Mo2NbReS8 [P3m1, No. 156] was studied in PBE+D3(BJ) (remark: doubtful), where its net magnetic moment equals 0.0 μB/atom. Within r²SCAN+rVV10, rutile manganese(IV) oxide (-1.5% biaxial strain in the (100) plane) is found to have a largest spin moment on one atom of 2.675 μB. In the lab, unstrained MnO2 (P42/mnm) shows an ordered moment of 2.34 μB (for Mn). Hg2MgPbS4 [P3m1, No. 156] was studied in DFT-PBEsol, where its mean electron effective mass equals 0.12 m_e. magnesium aluminium oxide spinel [Fd-3m, No. 227] was studied in DFT-PBEsol, where its calculated smallest direct gap equals 5.224 eV. Within PET-OMAD-S (machine-learned potential), TaW3N4 [Amm2] (+1% biaxial strain in the (001) plane) is found to have an energy relative to the unstrained cell of 3.949 meV/atom and a mean in-plane stress, positive in tension of 6.213 GPa. A freestanding sheet of MnBr2 (manganous bromide) (+1% biaxial strain in its plane) was studied in DFT-PBE, where its ionization energy equals 6.1 eV. Within DFT (LDA), ISbW [P-6m2, No. 187] (at 1.5 GPa) is found to have a density of states within about 0.2 eV of the Fermi level of 0.903 states/eV per atom. CdS2TeZn2 [Imm2, No. 44] was studied in DFT-PBE (remark: without LO-TO splitting), where its highest zone-center phonon frequency equals 279 cm-1. Within vdW-DF-cx, TaW4 [Fmmm] (remark: doubtful: it includes the strain energy of another functional's geometry) is found to have a formation energy of 0.0 eV/atom. C2N2Nb3Ta [I4/mmm, No. 139] (-0.5% biaxial strain in the (001) plane) was studied in DFT-r2SCAN, where its density of states within about 0.2 eV of the Fermi level equals 0.396 states/eV per atom, its energy relative to the unstrained cell equals 1.362 meV/atom and its mean in-plane stress, positive in tension equals -4.023 GPa. AlInPSb [Pmm2, No. 25] (-1.2% uniaxial strain along [001]) was studied in PET-OMat-S (machine-learned potential), where its lowest optical phonon at the zone centre (negative if imaginary) equals 65.27 cm⁻¹. Within DFT-r2SCAN, O6SnSr2Zr [P4/mmm, No. 123] is found to have a calculated smallest direct gap of 4.606 eV.